DFT results

Crystal	Space group	Method	Bulk modulus [GPa]	lab value
Ti3CN2	Cm	DFT-PBEsol	258	-
SrSnSO6	P312	vdW-DF2	96	-
RbScGeBr6	P312	PET-OMat-S (machine-learned potential)	12	-
EuIrGe2	R-3m	DFT-HSE06	87	-
lithium niobate-type MgTiO3	-	HISS	192	MgTiO3 (R-3): bulk modulus = 161 GPa (single crystal, high-pressure single-crystal X-ray diffraction)
HfZr4	I4/m	DFT-HSE06	92	-
TiPd7	I4/mmm	DFT-PBEsol	203	-
RuIr7	Fm-3m	PET-OMat-S (machine-learned potential)	329	-
KLi2As	R3m	DFT-PBEsol	21	-
Ge4SnC3	P3m1	DFT-PBEsol	111	-
BeOsSn	I4mm	PET-OMat-S (machine-learned potential)	143	-
TaW2ReP4	C2	DFT-PBEsol	250	-